PbCa3F8 (space group Pm-3m, no. 221) | DFT-PBE | a-axis length 5.644 angstrom | ρ_calc 4.428 g cm⁻³ | average nearest-neighbor distance 2.426 angstrom
wurtzite CdTe, (0001) in-plane biaxial strain of -0.5% | DFT-PBEsol | a-axis length 4.562 angstrom | cell length c 7.549 angstrom | ρ_calc 5.857 g cm⁻³ | average nearest-neighbor distance 2.804 angstrom | distance from tellurium to the closest atom in its first coordination shell 2.804 angstrom | longest center-to-vertex distance in the Te coordination polyhedron 2.813 angstrom; vs observed: unstrained CdTe (wurtzite, P63mc): a = 4.58, c = 7.5 Å, density = 5.9 g/cm³ (300 K)
GaIn3S4, sheet | DFT-PBEsol | a-axis length 3.764 angstrom | lattice parameter b 6.533 angstrom | average nearest-neighbor distance 2.446 angstrom | distance between the outermost atomic planes 5.147 angstrom | longest center-to-vertex distance in the Ga coordination polyhedron 2.627 angstrom
β-GaS (space group P63/mmc, no. 194), +0.75% [1-100] uniaxial strain | PBE+D3(BJ) | a-axis length 3.605 angstrom | cell length c 15.39 angstrom | ρ_calc 3.921 g cm⁻³ | average nearest-neighbor distance 2.341 angstrom | distance from sulfur to the closest atom in its first coordination shell 2.341 angstrom | longest center-to-vertex distance in the S coordination polyhedron 2.346 angstrom; vs observed: unstrained GaS (P63/mmc): density = 3.86 g/cm³ (298 K); unstrained GaS (hP8, P63/mmc): a = 3.585, c = 15.5 Å
Zr2N2S (space group P63/mmc) | DFT (LDA) | a-axis length 3.571 angstrom | cell length c 12.62 angstrom | ρ_calc 5.777 g cm⁻³ | average nearest-neighbor distance 2.241 angstrom | distance from zirconium to the closest atom in its first coordination shell 2.108 angstrom | longest center-to-vertex distance in the Zr coordination polyhedron 2.161 angstrom; vs observed: a = 3.611, c = 12.818 Å (diffraction)
PtAg2H2 (space group Immm) | DFT-PBEsol | a-axis length 2.889 angstrom | lattice parameter b 3.804 angstrom | cell length c 10.35 angstrom | ρ_calc 12.05 g cm⁻³ | average nearest-neighbor distance 1.779 angstrom | distance from platinum to the closest atom in its first coordination shell 1.681 angstrom
SnGeS2 (space group R-3m, no. 166) | DFT-PBEsol | a-axis length 3.909 angstrom | cell length c 19.31 angstrom | ρ_calc 4.981 g cm⁻³ | average nearest-neighbor distance 2.738 angstrom
HfTiSi2 (space group P21/m), -0.8% uniaxial strain along [001] | DFT-PBEsol | a-axis length 5.106 angstrom | lattice parameter b 3.697 angstrom | cell length c 6.620 angstrom | ρ_calc 7.511 g cm⁻³ | average nearest-neighbor distance 2.517 angstrom | distance from titanium to the closest atom in its first coordination shell 2.575 angstrom
AlFeLa2O6 (space group Fm-3m, no. 225), P = 3 GPa | DFT-PBEsol (remark: doubtful: the cells may be in different spin or electronic states, so their differences needn't come from the stated change) | a-axis length 7.585 angstrom | ρ_calc 6.950 g cm⁻³ | average nearest-neighbor distance 2.035 angstrom | distance from lanthanum to the closest atom in its first coordination shell 2.682 angstrom | longest center-to-vertex distance in the La coordination polyhedron 2.682 angstrom | volumetric change -3.502 %
Ni2CoCu3P3 (space group Amm2, no. 38) | DFT-PBE | a-axis length 3.527 angstrom | lattice parameter b 10.25 angstrom | cell length c 5.912 angstrom | ρ_calc 7.142 g cm⁻³ | average nearest-neighbor distance 2.297 angstrom | distance from phosphorus to the closest atom in its first coordination shell 2.206 angstrom
ZrN (space group P63/mmc, no. 194), (0001) in-plane biaxial strain of -1.6% | DFT-PBEsol | a-axis length 3.115 angstrom | cell length c 5.487 angstrom | ρ_calc 7.581 g cm⁻³ | average nearest-neighbor distance 2.262 angstrom | distance from zirconium to the closest atom in its first coordination shell 2.262 angstrom | longest center-to-vertex distance in the Zr coordination polyhedron 2.262 angstrom; vs observed: unstrained ZrN (NaCl type, Fm-3m): density = 7.349 g/cm³ (X-ray density)
HgAs2O6 (space group P-31m, no. 162), (0001) in-plane biaxial strain of +2.25% | DFT-PBEsol | a-axis length 5.017 angstrom | cell length c 4.901 angstrom | ρ_calc 6.938 g cm⁻³ | average nearest-neighbor distance 1.930 angstrom | distance from arsenic to the closest atom in its first coordination shell 1.873 angstrom | longest center-to-vertex distance in the As coordination polyhedron 1.873 angstrom; vs observed: unstrained HgAs2O6 (PbSb2O6 type, P-31m): a = 4.84, c = 4.98 Å